First-principles data

tetragonal SnIr2Sr2Si (space group P4mm); GGA-PBEsol; V/N 23.3 Å³ per atom
monoclinic Rb2HOCl (space group P2_1/m); r²SCAN; V/N 24.2 Å³ per atom
cubic CuNiTe (space group F-43m); HISS+SOC; V/N 16.3 Å³ per atom
cubic CoSnGe (space group F-43m); GGA-PBEsol; V/N 16.9 Å³ per atom
orthorhombic Al2GaIn2Sb5 (space group Imm2); r²SCAN; V/N 31.5 Å³ per atom
tetragonal Sc2AgAsSe2 (space group I-4m2); vdW-DF3-opt2; V/N 27.5 Å³ per atom
rhombohedral SnNiPtLa (space group R3m); SCAN+rVV10; V/N 21.1 Å³ per atom
rhombohedral RuLaSrBaO6 (space group R3), [11-20] axis strained uniaxially by +1.5%; MACE-MPA-0 (machine-learned potential) (remark: not the ground state); V/N 15.7 Å³ per atom
Hf2MoPd (space group P4/mmm); revTPSS; V/N 17.7 Å³ per atom
Cd4SeTe3 (space group Pm), -0.5% biaxial strain in the (001) plane; r²SCAN; V/N 33.4 Å³ per atom
hexagonal Hf2CSi (space group P6_3/mmc); mBEEF; V/N 15.1 Å³ per atom
tetragonal AlCoGe (space group P4/nmm), biaxially strained by +2% in the (110) plane; PET-OMat-S (machine-learned potential); V/N 14.7 Å³ per atom
Lu2BiAsO8 (space group C2), -2.4% biaxial strain in the (001) plane; GGA-PBEsol; V/N 11.7 Å³ per atom
tetragonal CuAuTiHf (space group P4mm); r²SCAN; V/N 16.7 Å³ per atom
orthorhombic PtSc (space group Cmcm); SevenNet-l3i5 (machine-learned potential); V/N 19.1 Å³ per atom [experiment: PtSc (Pm-3m): volume 17.45 Å³/atom (diffraction)]
tetragonal AgY2 (space group I4/mcm); PET-OMat-S (machine-learned potential); V/N 27.8 Å³ per atom
cubic VCo (space group Pm-3m); r2SCAN-L; V/N 12.1 Å³ per atom
trigonal Ag2SrSe2 (space group P-3m1); GGA-PBEsol; V/N 23.8 Å³ per atom
Heusler SnPd2Lu; r2SCAN+SOC; V/N 18.5 Å³ per atom [experiment: volume 18.34 Å³/atom (diffraction)]
rhombohedral ZrHf2C2 (space group R-3m); HSEsol; V/N 14.9 Å³ per atom
Sr3Ga2O6 (space group I4/mmm); GGA-PBEsol; V/N 13.5 Å³ per atom
CaGa2O4 (space group Cmcm); MACE-MPA-0 (machine-learned potential); V/N 10.8 Å³ per atom [experiment: CaGa2O4 (P21/c): volume 13.29 Å³/atom (diffraction)]
tetragonal CuSrBa (space group I4mm); GGA-PBEsol; V/N 34.9 Å³ per atom
monoclinic MgAs2P2 (space group P2_1/c); GGA-PBEsol; V/N 21.2 Å³ per atom
triclinic Cd3ZnSb8 (space group P1); HSE06; V/N 34.8 Å³ per atom
AlScGe2O7 (space group C2); GGA-PBEsol; V/N 11.3 Å³ per atom
ScAlPAs (space group R3m), -0.5% biaxial strain in the (11-20) plane; r²SCAN; V/N 24.3 Å³ per atom
orthorhombic In5P4As (space group Imm2); r²SCAN; V/N 26.3 Å³ per atom
tetragonal Ti2ScMgN (space group P4/mmm); optB88-vdW; V/N 15.8 Å³ per atom
WO3 (space group Pbcn), at 3 GPa; HSE06; V/N 13.1 Å³ per atom [experiment: WO3 (P21/c) at ambient pressure: volume 13.22 Å³/atom (diffraction)]
tetragonal PbAlMn2 (space group I4mm); PET-OMat-S (machine-learned potential); V/N 17.3 Å³ per atom
AuIn2 (space group Fm-3m), +0.5% biaxial strain in the (110) plane; r2SCAN+SOC; V/N 23.5 Å³ per atom [experiment: unstrained AuIn2 (Fm-3m): volume 22.91 Å³/atom (diffraction)]